DFT results

With DFT (r2SCAN), we obtain for Cs6Ti7Te14 [R-3] an atomic volume of 34.1 Å³ per atom.
Calculations on Sn₇Co₃ [Im3̄m, #229] with DFT (r2SCAN) yield an atomic volume of 19.3 Å³ per atom.
With r²SCAN+U, we obtain for MoBiO₃ [R3c, #161] an atomic volume of 13.7 Å³ per atom.
Calculations on Co₃NiS₄ [I4̄2m, #121] with r²SCAN+rVV10 yield an atomic volume of 16.8 Å³ per atom.
Calculations on Mn5CP2 [Pnma] with r²SCAN+rVV10 yield an atomic volume of 11.3 Å³ per atom.
Calculations on Ga2MoO6 [P42/mnm] with r²SCAN+U yield an atomic volume of 10.3 Å³ per atom.
As measured, La (P63/mmc) has a volume of 37.42 Å³/atom (diffraction). Calculations on dhcp lanthanum metal with DFT (r2SCAN) yield an atomic volume of 37.3 Å³ per atom.
With HSE06+D3, we obtain for SnCoBi₂O₆ [P2₁/c, #14] an atomic volume of 12.9 Å³ per atom.
With r²SCAN+rVV10, we obtain for PdAs₂S₄ [P2₁/c, #14] an atomic volume of 21.5 Å³ per atom.
With DFT (r2SCAN), we obtain for Sr5As2S2 [Cmcm] an atomic volume of 29.4 Å³ per atom.
Calculations on RaAgSb [P63/mmc] with r²SCAN+rVV10 yield an atomic volume of 33.1 Å³ per atom.
Calculations on Sr2Sc2O5 [Pnma] with DFT (r2SCAN) yield an atomic volume of 13.4 Å³ per atom.